We ran r²SCAN0 on Na2H4NiSe2O10 [P-1] (+2% biaxial strain in the (100) plane, other dimensions held) and found that its largest on-site spin moment is 1.801 Bohr magnetons. When Al2NP [P-4m2] is calculated with r2SCAN, the electronic density of states near the Fermi level (within about 0.2 eV) is 0.044 states/eV per atom. We ran PBE on RhCu [No. 8] and found that its density is 10.45 g/cm³, its average nearest-neighbor distance is 2.622 Å, its cell length a is 8.633 Å, its b lattice parameter is 5.328 Å, its lattice parameter c is 6.243 Å and its angle between the a and c axes of the conventional cell is 132.5 degrees. We ran r²SCAN+SOC on Hg2ZnTe3 [C2] (-0.5% uniaxial strain along [100]) and found that its electron effective mass m* is 0.24 m0. We ran r2SCAN on Ti3Mo3Al4 [No. 38] (shear strain of +2.25% between the [001] and [100] directions) and found that its electronic density of states near the Fermi level (within about 0.2 eV) is 0.368 states/eV per atom. We ran vdW-DF-cx on Ni2InSn [No. 225] ((001)-plane biaxial strain: +1%) and found that its volume per atom is 15.4 Å³ per atom. We ran PBE on AlNbO2Se2 [No. 65] and found that its calculated band-gap energy is 0.00 eV. When GdRu4Ga8 [No. 139] ((001)-plane biaxial strain: +1.5%) is calculated with PET-OMat-S (machine-learned potential), the volume per atom is 16.5 Å³ per atom. Experimentally, ZnS (sphalerite, F-43m) has a band gap of 3.8 eV (p-type). When 15R-zinc sulfide is calculated with HSE06, the calculated lowest direct bandgap is 3.260 eV. We ran PET-MAD-S 1.6+D3(BJ) (machine-learned potential) on W4S7Se [Pm] (+0.5% uniaxial strain along [010]) and found that its volume per atom is 18.4 Å³ per atom. When ordered Ta0.2Nb0.8N [No. 8] (under uniaxial strain of -1% in the [001] direction) is calculated with r2SCAN, the cell length a is 7.713 Å, the b lattice parameter is 2.956 Å, the lattice parameter c is 9.937 Å, the density is 9.582 g/cm³, the average nearest-neighbor distance is 2.208 Å and the shortest center-to-vertex distance in the N coordination polyhedron is 2.196 Å. We ran PET-MAD-S 1.6 (machine-learned potential) on Al2B2N3P [No. 187] (remark: doubtful: it includes the strain energy of another functional's geometry) and found that its E_form is -0.42 eV/atom. When Ti2CN [No. 12] (R-3m atomic arrangement) is calculated with PBE (remark: doubtful: it includes the strain energy of another functional's geometry), the relative energy vs. C2/m ordering is 1.234 meV atom⁻¹. We ran PBEsol on PVO4 [No. 65] (remark: not the ground state) and found that its density is 4.703 g/cm³, its average nearest-neighbor distance is 1.740 Å, its cell length a is 6.161 Å, its b lattice parameter is 6.303 Å, its lattice parameter c is 2.653 Å and its average distance from the V site to its 6 nearest neighbors is 1.963 Å. We ran r2SCAN on sodium sulfate-V (remark: doubtful) and found that its hole eff. mass (directional harmonic avg.) is 4.088 m0. When Cu2In3Sn [No. 38] is calculated with r2SCAN, the electronic density of states near the Fermi level (within about 0.2 eV) is 0.358 states/eV per atom. When ScCrH2 [No. 47] (under uniaxial strain of +1% in the [001] direction) is calculated with PBEsol, the calculated band-gap energy is 0.00 eV. We ran PBE on HfVN2 [No. 187] and found that its volume per atom is 10.2 Å³ per atom. When thortveitite-type magnesium pyroarsenate [No. 12] is calculated with PET-OMat-S (machine-learned potential), the softest optical mode frequency at q = 0 (negative if unstable) is -97.82 cm⁻¹. We ran SevenNet-l3i5 (machine-learned potential) on ordered Ge0.5Si0.5O2 [No. 5] ((001)-plane biaxial strain: +0.8%) and found that its E_strained − E_unstrained is 0.437 meV atom⁻¹ and its avg. in-plane stress (+ = tension) is 0.541 GPa. When a sheet of Bi is calculated with PBEsol (remark: doubtful: the k-points may have missed a band edge, or a crossing of bands), the VBM depth below vacuum is 3.89 eV. When C2SiN4 [No. 9] (shear strain of +1.5% between the [010] and [001] directions) is calculated with PBE (remark: doubtful: the k-points may have missed a band edge, or a crossing of bands), the calculated band-gap energy is 1.55 eV. In the lab, unstrained Cs2GeCl6 (Fm-3m) shows a volume of 29.56 Å³/atom (diffraction). We ran PBE on cesium hexachlorogermanate [No. 225] ((001)-plane biaxial strain: -1.5%) and found that its volume per atom is 31.6 Å³ per atom. When HfTi3AlN3 [No. 164] (under uniaxial strain of +3.6% in the [0001] direction) is calculated with LDA, the ⟨ε⊥⟩ is -0.754 %. We ran PBEsol on HfNbTi2O8 [No. 89] ((100)-plane biaxial strain: -2.4%) and found that its largest on-site spin moment is 0.528 Bohr magnetons. We ran PBE on CdCo2O3 [No. 12] ((001)-plane biaxial strain: -1%) and found that its electronic density of states near the Fermi level (within about 0.4 eV) is 0.650 states/eV per atom, its largest on-site spin moment is 2.356 Bohr magnetons, its E_strained − E_unstrained is 1.875 meV atom⁻¹ and its avg. in-plane stress (+ = tension) is -2.304 GPa. When FeZnO2 [No. 12] (constrained to the FeNiO2 lattice) is calculated with revPBE, the largest on-site spin moment is 3.565 Bohr magnetons. We ran MEAM (force field) on Co6Pd [No. 164] and found that its G_Hill is 90.20 GPa, its E_VRH is 236.9 GPa, its elastic constant C11 is 333.2 GPa, its elastic constant C12 is 153.0 GPa, its elastic constant C13 is 142.1 GPa and its elastic constant C33 is 366.4 GPa. When an ultrathin sheet of indium monosulfide is calculated with HSE06@PBE, the calculated lowest direct bandgap is 2.854 eV. We ran LDA on ScInO3 [No. 194] and found that its calculated band-gap energy is 2.05 eV. We ran PET-OMAD-S (machine-learned potential) on AlIn5As6 [No. 8] (under uniaxial strain of +1% in the [010] direction) and found that its E_strained − E_unstrained is 0.557 meV atom⁻¹ and its σ (uniaxial, tension positive) is 0.672 GPa. We ran HSE06@PBE on InAl2Sb3 [P3m1] and found that its calculated band-gap energy is 1.37 eV.